Simulation summary

vdW-DF-cx run on matlockite-type BaFBr (P4/nmm) finished: volume = 24.4 Å³ per atom [measured: volume 25.20 Å³/atom (diffraction)]
PET-OMat-S (machine-learned potential) run on PtCo5Si3 (No. 38) finished: volume = 12.0 Å³ per atom
MACE-MPA-0 (machine-learned potential) run on Cd2HgF6 (No. 164), (0001) in-plane biaxial strain of -3% finished: volume = 14.2 Å³ per atom
DFT-LDA run on brucite MgH2O2 (No. 164) finished: volume = 7.4 Å³ per atom [measured: volume 8.20 Å³/atom (diffraction)]
PET-MAD-S 1.6 (machine-learned potential) run on Ag5NiSn2 (No. 25) finished: volume = 17.8 Å³ per atom
GGA-PBEsol run on ordered Sc0.8Al0.2N (No. 166) finished: volume = 10.6 Å³ per atom
PBE+D3(BJ) run on TaW3S4Se4 (No. 156), uniaxial strain ε = -1% along [1-100] finished: volume = 18.8 Å³ per atom
GGA-PBE run on LiAgF2 (No. 166), uniaxial strain ε = -1% along [1-100] finished: volume = 12.6 Å³ per atom
GGA-PBEsol run on Pt3CoGeSi3 (No. 6), at a pressure of 5 GPa finished: volume = 13.9 Å³ per atom
rev-vdW-DF2 run on W2Se3Te (P3m1), -1% uniaxial strain along [11-20] finished: volume = 21.6 Å³ per atom
r²SCAN run on Ga4Al2N3As3 (No. 156) finished: volume = 16.4 Å³ per atom
SevenNet-0 (machine-learned potential) run on alpha-NaOH (Cmcm), at 6 GPa finished: volume = 9.1 Å³ per atom [measured: NaOH (P21/m) at ambient pressure: volume 10.98 Å³/atom (diffraction)]